Computed values

At the PBE+D3(BJ) level, W$_{2}$Mo$_{2}$SeTe$_{7}$ in Pm (+2% equibiaxial strain in (001)) shows a lattice parameter a of 6.408 Å, a cell length b of 3.521 Å, a length of lattice vector c of 13.07 Å, a ρ of 8.671 g cm⁻³, a mean NN distance of 2.699 Å and a minimum first-shell coordination distance d$_{min}$ of W of 2.526 Å.
According to GGA-PBE, yttrium cobalt silicide (Y$_{3}$Co$_{2}$Si$_{2}$) in Pbcm has a lattice parameter a of 5.548 Å, a cell length b of 7.605 Å and a length of lattice vector c of 12.56 Å.
According to PBE+D3(BJ), titanium tantalum tin sulfide (TiTaSnS$_{6}$) in P3m1 (at 4 GPa) has a lattice parameter a of 3.408 Å, a length of lattice vector c of 16.33 Å, a ρ of 5.457 g cm⁻³, a mean NN distance of 2.463 Å and a mean bond length between the Ti site and its 6 nearest neighbours of 2.412 Å.
At the LDA level, In$_{4}$PBi$_{3}$ in Amm2 (ε_[010] = +1%, uniaxial) (remark: doubtful) shows a lattice parameter a of 4.341 Å, a cell length b of 10.98 Å and a maximum first-shell bond length around phosphorus of 2.943 Å.
At the GGA-PBE level, thulium manganese platinum silicide (TmMn$_{3}$Pt$_{8}$Si$_{4}$) in R3m shows a lattice parameter a of 4.339 Å and a length of lattice vector c of 45.51 Å.
Experimentally, Si2N2O (Cmc21) has a = 8.872, b = 5.492, c = 4.849 Å (diffraction, on the paper's own axes) and a density of 2.84 g/cm³ (sinoite). At the LDA level, Si2N2O in Cmc21 shows a lattice parameter a of 8.864 Å, a cell length b of 5.484 Å, a length of lattice vector c of 4.835 Å, a ρ of 2.831 g cm⁻³, a mean NN distance of 1.659 Å and a minimum first-shell coordination distance d$_{min}$ of N of 1.715 Å.
Experimentally, GdRuGe (Pnma) has a = 7.093, b = 4.429, c = 7.233 Å (X-ray diffraction, on the paper's own axes). According to PBE+U, gadolinium ruthenium germanide (GdRuGe) in Pnma has a lattice parameter a of 7.145 Å, a cell length b of 4.475 Å and a length of lattice vector c of 7.258 Å.
In experiments on Al2SiO5 (andalusite, Pnnm), a = 7.798, b = 7.903 Å (single crystal, 298 K, Pnnm setting, single-crystal X-ray diffraction, on the paper's own axes). In experiments on unstrained Al2SiO5 (andalusite, Pnnm), the density is 3.2 g/cm³ (approximate). At the GGA-PBEsol level, andalusite (Al$_{2}$SiO$_{5}$) (ε_[001] = +1.5%, uniaxial) shows a lattice parameter a of 7.751 Å, a cell length b of 7.895 Å, a length of lattice vector c of 5.667 Å, a ρ of 3.103 g cm⁻³, a mean NN distance of 1.711 Å and a minimum first-shell coordination distance d$_{min}$ of O of 1.629 Å.
According to LDA, AuAg2In3 in Amm2 (+1% uniaxial strain along [100]) has a lattice parameter a of 4.450 Å, a cell length b of 3.262 Å, a length of lattice vector c of 16.00 Å, a ρ of 10.83 g cm⁻³, a mean NN distance of 2.859 Å and a minimum first-shell coordination distance d$_{min}$ of Au of 2.848 Å.
Experiment gives AlCu (body-centered orthorhombic) a density of 5.13 g/cm³. At the GGA-PBEsol level, intermetallic AlCu in P4/nmm shows a lattice parameter a of 3.205 Å, a length of lattice vector c of 5.191 Å, a ρ of 5.638 g cm⁻³ and a mean NN distance of 2.513 Å.
According to GGA-PBE, yttrium bismuth aluminum oxide (Y$_{2}$BiAlO$_{6}$) in Fm$\bar{3}$m (at 20 GPa) has a lattice parameter a of 7.850 Å, a ρ of 6.999 g cm⁻³, a mean NN distance of 2.020 Å and a mean bond length between the Bi site and its 6 nearest neighbours of 2.139 Å.
According to PBE+D3(BJ), W$_{4}$SSe$_{7}$ in P3m1 (-1% equibiaxial strain in (0001)) has a lattice parameter a of 3.227 Å, a length of lattice vector c of 25.49 Å, a ρ of 9.536 g cm⁻³, a mean NN distance of 2.507 Å, a minimum first-shell coordination distance d$_{min}$ of S of 2.416 Å and a maximum first-shell bond length around sulfur of 2.416 Å.
Experiment gives CsPbBr3 (Pm-3m) a = 5.874 Å (perovskite, high-temperature form). Experiment gives CsPbBr3 (orthorhombic, Pnma) a density of 4.86 g/cm³. According to GGA-PBEsol, cubic CsPbBr$_{3}$ in Pm$\bar{3}$m has a lattice parameter a of 5.866 Å, a ρ of 4.770 g cm⁻³, a mean NN distance of 3.176 Å and a closest interatomic contact involving lead of 2.933 Å.
According to PBE+D3(BJ), NbW$_{3}$S$_{3}$Se$_{5}$ in Pm (+1.2% equibiaxial strain in (001)) has a lattice parameter a of 5.729 Å, a cell length b of 3.310 Å, a length of lattice vector c of 12.42 Å, a ρ of 8.008 g cm⁻³, a mean NN distance of 2.471 Å and a minimum first-shell coordination distance d$_{min}$ of Nb of 2.442 Å.
According to r²SCAN, HfZrTi2Si8 in Amm2 has a lattice parameter a of 7.218 Å, a cell length b of 3.598 Å, a length of lattice vector c of 14.17 Å, a ρ of 5.326 g cm⁻³ and a mean NN distance of 2.525 Å.
At the r²SCAN level, ZrVN2 in R-3m (at 6 GPa) shows a lattice parameter a of 3.098 Å, a length of lattice vector c of 14.67 Å, a ρ of 6.953 g cm⁻³, a mean NN distance of 2.143 Å, a minimum first-shell coordination distance d$_{min}$ of V of 2.118 Å and a maximum first-shell bond length around vanadium of 2.118 Å.
According to GGA-PBE, cobalt gallium germanide (Co$_{4}$GaGe$_{3}$) in Pmc2$_{1}$ (at 3 GPa) has a lattice parameter a of 3.780 Å, a cell length b of 11.13 Å, a length of lattice vector c of 4.954 Å, a ρ of 8.335 g cm⁻³, a mean NN distance of 2.382 Å and a minimum first-shell coordination distance d$_{min}$ of Ga of 2.391 Å.
At the rev-vdW-DF2 level, platinum tungsten selenide (PtWSe$_{4}$) in P2/m (at 1 GPa) shows a lattice parameter a of 5.456 Å, a cell length b of 3.533 Å, a length of lattice vector c of 6.564 Å, a ρ of 9.123 g cm⁻³, a mean NN distance of 2.537 Å and a minimum first-shell coordination distance d$_{min}$ of Se of 2.525 Å.
At the GGA-PBEsol level, Zr$_{5}$C$_{2}$N$_{3}$ in R$\bar{3}$m (-1.2% equibiaxial strain in (0001)) shows a lattice parameter a of 3.219 Å, a length of lattice vector c of 40.13 Å, a ρ of 7.225 g cm⁻³, a mean NN distance of 2.279 Å, a minimum first-shell coordination distance d$_{min}$ of C of 2.278 Å and a maximum first-shell bond length around carbon of 2.289 Å.
Experimentally, CuO (tenorite, C2/c) has a density of 6.5 g/cm³ (mineral specific gravity). At the GGA-PBE level, copper oxide (CuO) in P4$_{2}$/mmc shows a lattice parameter a of 2.952 Å, a length of lattice vector c of 5.160 Å, a ρ of 5.873 g cm⁻³ and a mean NN distance of 1.960 Å.
According to GGA-PBE, lithium manganese selenide (LiMn$_{2}$Se$_{4}$) in Fd$\bar{3}$m has a lattice parameter a of 10.58 Å, a ρ of 4.859 g cm⁻³ and a mean NN distance of 2.500 Å.
According to GGA-PBE, VNbO4 in Cmmm has a lattice parameter a of 6.624 Å, a cell length b of 6.731 Å, a length of lattice vector c of 3.001 Å, a ρ of 5.158 g cm⁻³, a mean NN distance of 2.000 Å and a minimum first-shell coordination distance d$_{min}$ of Nb of 2.006 Å.
According to LDA, cadmium mercury telluride (CdHgTe$_{2}$) in P3m1 (at 2 GPa) has a lattice parameter a of 4.487 Å, a length of lattice vector c of 7.367 Å, a ρ of 7.346 g cm⁻³, a mean NN distance of 2.750 Å, a minimum first-shell coordination distance d$_{min}$ of Hg of 2.756 Å and a maximum first-shell bond length around mercury of 2.761 Å.
At the GGA-PBEsol level, CdHgSSe in R3m (at 2 GPa) shows a lattice parameter a of 4.188 Å, a length of lattice vector c of 20.53 Å, a ρ of 6.774 g cm⁻³, a mean NN distance of 2.542 Å, a minimum first-shell coordination distance d$_{min}$ of Hg of 2.517 Å and a maximum first-shell bond length around mercury of 2.610 Å.